Computed values

1. Si$_{7}$C in No. 215: r2SCAN (remark: doubtful: it includes the strain energy of another functional's geometry) formation energy 0.18 eV/atom
2. TaMnBa$_{3}$O$_{7}$ in No. 41: r2SCAN net magnetic moment 0.33 μB/atom
3. ordered Sc$_{0.6}$In$_{0.4}$N in No. 139: r2SCAN calculated smallest direct gap 0.746 eV
4. MoS2, sheet, -1.6% biaxial strain in its plane: HSE06@PBE electron affinity 3.61 eV
5. InSc$_{2}$YN$_{4}$ in No. 119, +2% (001) biaxial strain: PET-OMAD-S+D3(BJ) (machine-learned potential) energy relative to the unstrained cell 10.88 meV/atom, mean in-plane stress, positive in tension 6.925 GPa
6. NiFeO$_{2}$ in No. 156: PBEsol density of states within about 0.4 eV of the Fermi level 0.830 states/eV per atom, spin polarisation near the Fermi level -68.47 %, largest spin moment on one atom 3.633 μB
7. Zn$_{4}$SiS$_{6}$ in No. 9: PBEsol mean distance from the Zn site to its 4 nearest neighbours 2.373 Å
8. CdAl2Se4 in Fd-3m: SCAN volume 22.8 Å³/atom; vs observed: CdAl2Se4 (I-4): volume = 25.20 Å³/atom (diffraction)
9. FeMn$_{3}$Si$_{4}$ in No. 146, -1% uniaxial deformation along [0001]: PBE density of states within about 0.2 eV of the Fermi level 0.704 states/eV per atom, spin polarisation near the Fermi level -52.31 %, largest spin moment on one atom 0.901 μB, energy relative to the unstrained cell 1.264 meV/atom, uniaxial stress, positive in tension -3.511 GPa
10. MoSnS$_{4}$ in No. 187, +4.5% strain along the [0001] axis, no transverse cell relaxation: LDA energy relative to the unstrained cell 4.043 meV/atom, uniaxial stress, positive in tension 1.553 GPa
11. Fe$_{2}$BaP$_{2}$I$_{2}$ in No. 71, +0.5% uniaxial deformation along [100]: MACE-MPA-0 (machine-learned potential) (remark: doubtful: it relaxed to a cell whose proportions differ from the given one's by over 8%) volume 30.2 Å³/atom
12. CdZnSSe in P3m1: Stillinger-Weber (force field) bulk modulus 65 GPa
13. ordered MoS$_{0.25}$Se$_{1.75}$ in No. 8, -1.6% uniaxial deformation along [010]: PBE+D3(BJ) volume 19.2 Å³/atom
14. InGa7N8 in Cmm2: rev-vdW-DF2 volume 11.9 Å³/atom
15. B$_{2}$AsSb in No. 160: HSE06@PBE calculated smallest direct gap 1.984 eV
16. MnCo$_{2}$ in No. 140: PBEsol formation energy 0.30 eV/atom
17. WMoS2Se2 in P-6m2, +3% biaxial strain in the (0001) plane: rev-vdW-DF2 energy relative to the unstrained cell 25.39 meV/atom, mean in-plane stress, positive in tension 6.638 GPa
18. TaVMoO8 in Cm, -3% biaxial strain in the (100) plane: r2SCAN volume 12.9 Å³/atom
19. BaFe2PAs in I4mm, +1.2% uniaxial strain along [110]: r2SCAN volume 18.7 Å³/atom
20. CoSO$_{4}$ in No. 63: HSE06 largest spin moment on one atom 2.623 μB; vs observed: ordered moment = 3.3 μB (α, for Co, 4.2 K)
21. In$_{2}$NSb in No. 160, +0.75% uniaxial deformation along [11-20]: PBEsol density of states within about 0.2 eV of the Fermi level 0.354 states/eV per atom, energy relative to the unstrained cell 0.082 meV/atom, uniaxial stress, positive in tension 0.284 GPa
22. W$_{3}$HfC$_{4}$ in No. 215: PET-OMAD-S (machine-learned potential) (remark: without LO-TO splitting) highest zone-center phonon frequency 714 cm-1
23. MoFeIn in I4mm: PET-OMat-S (machine-learned potential) lowest optical phonon at the zone centre (negative if imaginary) 115.3 cm⁻¹
24. ordered Sc$_{0.5}$Ga$_{0.5}$N in No. 115: PET-MAD-S 1.6 (machine-learned potential) (remark: without LO-TO splitting) highest zone-center phonon frequency 650 cm-1
25. Hf2ZrSi3N8 in P1, +1% biaxial strain in the (010) plane: optB88-vdW calculated smallest direct gap 2.634 eV
26. PtSSe in No. 5: PET-OMat-S (machine-learned potential) (remark: doubtful: it includes the strain energy of another functional's geometry) energy relative to the P3m1 order -8.739 meV/atom
27. InAlO3 in P63/mmc: HSE06 calculated band gap 4.02 eV
28. Ni$_{2}$BaPAs in No. 99, non-spin-polarized: PBE lattice constant a 3.964 Å, lattice constant c 6.166 Å, density 6.179 g/cm³, mean distance to the nearest neighbour 2.518 Å
29. GaAs, +3% (001) biaxial strain: GFN1-xTB (tight binding) volume 24.7 Å³/atom; vs observed: unstrained GaAs (F-43m): volume = 22.59 Å³/atom (diffraction)
30. HgCdSSe in No. 156: MACE-MPA-0 (machine-learned potential) volume 28.6 Å³/atom
31. ZnTe in F-43m, +1% biaxial strain in the (001) plane, other dimensions held: PBE (remark: without LO-TO splitting) highest zone-center phonon frequency 162 cm-1; vs observed: unstrained ZnTe (F-43m): highest zone-centre phonon = 176.8 cm⁻¹ (inelastic neutron scattering at room temperature)
32. NiVHf$_{2}$Si$_{4}$ in No. 6: r2SCAN formation energy -0.43 eV/atom